First-principles data

At the WC level, cubic SrTiO3 (Pm-3m) (at 6 GPa) shows an atomic volume of 11.5 Å³ per atom. Measurements on SrTiO3 (Pm-3m) at ambient pressure find a volume of 11.91 Å³/atom (diffraction).

At the GFN1-xTB (tight binding) level, ordered Sn0.4Si0.6 (Cm) shows an atomic volume of 25.7 Å³ per atom.

At the PBEsol level, TiRu (P4/nmm) shows an atomic volume of 14.5 Å³ per atom. Experimentally, TiRu (Pm-3m) has a volume of 14.42 Å³/atom (diffraction).

At the PBEsol level, Hf2GeTiO8 (C222) shows an atomic volume of 12.4 Å³ per atom.

According to PBEsol, chalcopyrite copper gallium diselenide (I-42d) (uniaxial strain ε = +0.5% along [001]) has an atomic volume of 21.5 Å³ per atom. In experiments on unstrained CuGaSe2 (I-42d), the volume is 21.76 Å³/atom (293 K, diffraction).

At the GFN1-xTB (tight binding) level, AlGaInP3 (Cm) (-0.75% isotropic strain within the (100) plane) shows an atomic volume of 22.9 Å³ per atom.

At the PET-MAD-S 1.6 (machine-learned potential) level, Hg2PbP2 (P-4m2) shows an atomic volume of 23.6 Å³ per atom.

At the PBE level, titanium nitride shows an atomic volume of 9.6 Å³ per atom. In experiments on it, the volume is 9.51 Å³/atom (diffraction).